TlC4N3 (space group R-3c) / r2SCAN+rVV10 / V/N: 16 A^3/atom
CaB2O2F4 (space group Fdd2) / DFT-PBE / V/N: 11 A^3/atom
CaAl2O4 (space group I-4) / DFT-r2SCAN / V/N: 14 A^3/atom [experiment: CaAl2O4 (P21/c): volume 12.73 Å³/atom (diffraction)]
Zr3O (space group Im-3) / DFT-PBE / V/N: 19 A^3/atom [experiment: Zr3O (R-3c): volume 17.83 Å³/atom (diffraction)]
Nb2Mg3Na4O10 (space group P1) / DFT-r2SCAN / V/N: 12 A^3/atom
SrHgSn (space group P63mc) / DFT-r2SCAN / V/N: 29 A^3/atom
CoSeCl (space group C2/m) / r2SCAN+rVV10 / V/N: 19 A^3/atom
BiHgCs6F2 (space group Fm-3m) / DFT-r2SCAN / V/N: 42 A^3/atom
InTlSe2 (space group Cmc21) / optB86b-vdW / V/N: 31 A^3/atom [experiment: InTlSe2 (I4/mcm): volume 27.77 Å³/atom (diffraction)]
NbLa2KO6 (space group P21/c) / r2SCANh / V/N: 15 A^3/atom
Fe2VB2 (space group Pmmn) / DFT-r2SCAN / V/N: 9 A^3/atom
MnK2O3 (space group P-1) / r2SCAN+U / V/N: 14 A^3/atom
VFeCl2F4 (space group P42nm) / r2SCAN+U / V/N: 15 A^3/atom
KSbTeO6 (space group Imma) / DFT-r2SCAN / V/N: 15 A^3/atom
K5IO6 (space group P31m) / DFT-r2SCAN / V/N: 18 A^3/atom
Co3OF5 (space group Cm) / DFT-r2SCAN / V/N: 11 A^3/atom
Ni6SiO8 (space group Fm-3m) / r2SCAN+U / V/N: 9 A^3/atom
NaNH7B (space group Cc), NM calculation / DFT-r2SCAN / V/N: 10 A^3/atom
TiTlTe2 (space group R3m) / r2SCAN+rVV10 / V/N: 28 A^3/atom
BiCs (space group I41/a) / DFT-PBE / V/N: 52 A^3/atom
H2Si2CO3 (space group C2) / DFT-PBE / V/N: 12 A^3/atom
post-aragonite CaCO3 / r2SCAN+rVV10 / V/N: 10 A^3/atom [experiment: CaCO3 (R-3c): volume 12.25 Å³/atom (diffraction)]
BiGa2Au2 (space group P-3m1) / DFT-r2SCAN / V/N: 22 A^3/atom
AgCsBr3 (space group I4/mmm) / HSEsol / V/N: 32 A^3/atom